DFT results

When TiTa2VS8 [P2/m] (on the lattice of HfTa2VS8) is calculated with HSE03, the theoretical band gap is 0.0 eV.
We ran HSE on C3H6CrN2O6 [#11] (at 1 GPa) and found that its theoretical band gap is 2.8 eV.
We ran HSE06+D3 on α-arsenic telluride (-1.6% biaxial strain in the (100) plane) and found that its theoretical band gap is 0.7 eV. As measured, unstrained As2Te3 (C2/m) has a band gap of 1.0 eV (298 K).
We ran OFR2 on Cs2TeAt6 [#87] (on the lattice of Rb2TeAt6) and found that its theoretical band gap is 0.9 eV.
We ran sX-LDA on Sc3SbIn2F14 [#44] and found that its theoretical band gap is 4.5 eV.
When Na2MgHgF6 [R3] (R3 order with 77% unlike pairs) is calculated with vdW-DF, the theoretical band gap is 3.2 eV.
When AuCuRb2Cl2Br4 [#139] is calculated with GW (G0W0@HSE06), the theoretical band gap is 1.4 eV.
When Ti4Te3SeH4I4 [#160] (on the lattice of Hf4Te3SeH4I4) is calculated with HSE, the theoretical band gap is 1.4 eV.
When C3H20N4O10 [#42] (at 1 GPa) is calculated with DD-RSH-CAM, the theoretical band gap is 10.0 eV.
We ran GGA-PBEsol on B2Al3P5 [R3m] and found that its theoretical band gap is 0.7 eV.
When ZnMg3Ba4 [#123] (-1.2% biaxial strain in the (001) plane) is calculated with LDA, the theoretical band gap is 0.0 eV.
When C26H26Br2N2Se3 [#2] is calculated with HISS, the theoretical band gap is 1.5 eV.
When Al3Mo3NbTi [#25] (+1.5% shear strain between [100] and [001]) is calculated with r²SCAN, the theoretical band gap is 0.0 eV.
We ran GGA-PBEsol on Ge4SPoTe2 [#42] and found that its theoretical band gap is 0.0 eV.
When Ba2TaO4 [I4/mmm] (-1.6% uniaxial strain along [001]) is calculated with r²SCAN, the theoretical band gap is 0.0 eV.
When RhTa [#11] is calculated with AM05, the theoretical band gap is 0.0 eV. As measured, RhTa (phase not stated) has a band gap of 0 eV (a metal, no gap).
We ran rev-vdW-DF2+SOC on Fe6N [#162] and found that its theoretical band gap is 0.0 eV.
When C18H8Se4 [#14] (on the lattice of C18H8S4) is calculated with HSE06+D3, the theoretical band gap is 2.4 eV.
When silica [#1] (-1% uniaxial strain along [100]) is calculated with r²SCAN, the theoretical band gap is 6.5 eV. Experimentally, unstrained SiO2 (phase not stated) has a band gap of 9.0 eV (300 K).
When Ti3TaC2Ge2 [#25] (-0.8% uniaxial strain along [001]) is calculated with GGA-PBEsol, the theoretical band gap is 0.0 eV.
We ran MN15-L on SnAuAg [#216] and found that its theoretical band gap is 0.0 eV.
We ran HSE06+D3 on boron monosulfide [#42] and found that its theoretical band gap is 3.1 eV. Measurements on BS (rhombohedral layered r-BS, R-3m) find a band gap of 3.1 eV (powder, 300 K, UV-visible absorption spectroscopy).
When W3S2Se4 [#156] (+1% uniaxial strain along [11-20]) is calculated with sX-LDA, the theoretical band gap is 1.0 eV.
When Al5Ni2PtCo2 [#123] is calculated with PBEsol+DMFT, the theoretical band gap is 0.0 eV.
When InAlHgSe2Te2 [#5] is calculated with evGW0@r2SCAN, the theoretical band gap is 1.9 eV.
When La2Ba2O5 [#123] is calculated with DD-PBE0, the theoretical band gap is 3.8 eV.
When Mg4SSe2Te [I-42m] is calculated with r²SCAN, the theoretical band gap is 3.1 eV.
When Ni6Cu5Al [Immm] (-2% uniaxial strain along [010]) is calculated with r²SCAN, the theoretical band gap is 0.0 eV.
We ran DD-r2SCANH on PdK2F3Cl [#38] and found that its theoretical band gap is 5.7 eV.
When CdAs2 [I4122] (+1% biaxial strain in the (110) plane) is calculated with sX-LDA, the theoretical band gap is 0.6 eV. In the lab, unstrained CdAs2 (tetragonal, I4122) shows a band gap of 1.0 eV.
We ran HSE on Al3Mo2Cu [P4/mmm] and found that its theoretical band gap is 0.0 eV.
We ran HSE12 on MnN [I4/mmm] and found that its theoretical band gap is 0.0 eV.